InAuPdBi (space group F-43m); DFT-LDA; atomic volume 20.2 A^3/atom
PbGeSi2O8 (space group P3m1); DFT (PBEsol); hole effective mass (harmonic mean over directions) 2.303 mₑ
HfTi₂Si₂ (space group I4/mmm), under biaxial strain of +2.4% in the (110) plane, other dimensions fixed; DFT (PBEsol); density of states within about 0.2 eV of the Fermi energy 0.714 states/eV per atom
ZnGaPS (space group R3m), under biaxial strain of -1.5% in the (0001) plane; HSE06@PBE; calculated minimum direct band gap 2.781 eV
WMo₃S₄Se₄ (space group Pm), under biaxial strain of +1% in the (001) plane; HSE06@PBE; calculated minimum direct band gap 1.541 eV
MoSe₂ (molybdenum diselenide), freestanding sheet; DFT (PBE); electron affinity χ 3.93 eV
W2Ti2SeTe7 (space group P3m1); rev-vdW-DF2; formation enthalpy -0.35 eV per atom
TiNbCo₄ (space group F-43m); MACE-MPA-0 (machine-learned potential); K0 203 GPa
15R-silicon carbide; HSE06 hybrid DFT; calculated band gap Eg 2.90 eV [experiment: band gap = 3.0 eV (15R, indirect)]
Na₄Br₃Cl (space group Pm-3m); DFT (PBE); calculated band gap Eg 4.27 eV
Cs₃LuCl₃Br₃ (space group R3m), under an applied pressure of 1 GPa; revPBE; calculated band gap Eg 4.84 eV
V₂HfCN₂ (space group I4/mmm); SCAN; calculated band gap Eg 0.00 eV
W₃MoSe₈ (space group P-6m2); DFT-LDA; me* 0.53 mₑ
MgMo4Al (space group C2/m), +2.4% biaxial strain in the (001) plane; revTPSS; density of states within about 0.2 eV of the Fermi energy 0.752 states/eV per atom
AuCdSn₂ (space group P-3m1); vdW-DF-cx; formation enthalpy -0.05 eV per atom
Sr₂TiVO₆ (space group P4/mmm); r2SCAN meta-GGA; atomic volume 11.7 A^3/atom
Hf₂Zr₃CN₄ (space group R-3m), under biaxial strain of +1% in the (0001) plane; DFT (PBEsol); atomic volume 11.9 A^3/atom
TiTa3NbC5 (space group Imm2); DFT (PBE); longest Ta–X distance (X = first-shell neighbor) 2.242 angstrom
Au (gold) (space group Im-3m); DFT (PBEsol); atomic volume 17.1 A^3/atom [experiment: Au (Fm-3m): volume = 16.96 Å³/atom (diffraction)]
W4SSe7 (space group Pm); PBE+D3(BJ); atomic volume 19.6 A^3/atom
CoNi₃Si₈ (space group Imma); DFT-LDA; theoretical density 5.079 g cm⁻³; avg. NN distance rNN 2.287 angstrom; cell parameter a 5.307 angstrom; b lattice parameter 5.314 angstrom; unit cell dimension c 21.32 angstrom
CuGaSe₂ (copper gallium selenide) (space group P4/mmm), -1.5% [001] uniaxial strain; DFT (PBEsol); density of states within about 0.2 eV of the Fermi energy 0.392 states/eV per atom; average band velocity magnitude at EF 7.664 10⁵ m/s; strain energy 2.998 meV atom⁻¹
PdNi3Si4 (space group Pm), -1% uniaxial strain along [001]; GFN1-xTB (tight binding) (remark: doubtful: it relaxed to a cell whose proportions differ from the given one's by over 8%); atomic volume 14.3 A^3/atom
AgLiTa2O6 (space group Cmmm), at 2 GPa; DFT (PBE); longest Ta–X distance (X = first-shell neighbor) 2.001 angstrom; volumetric change -1.257 %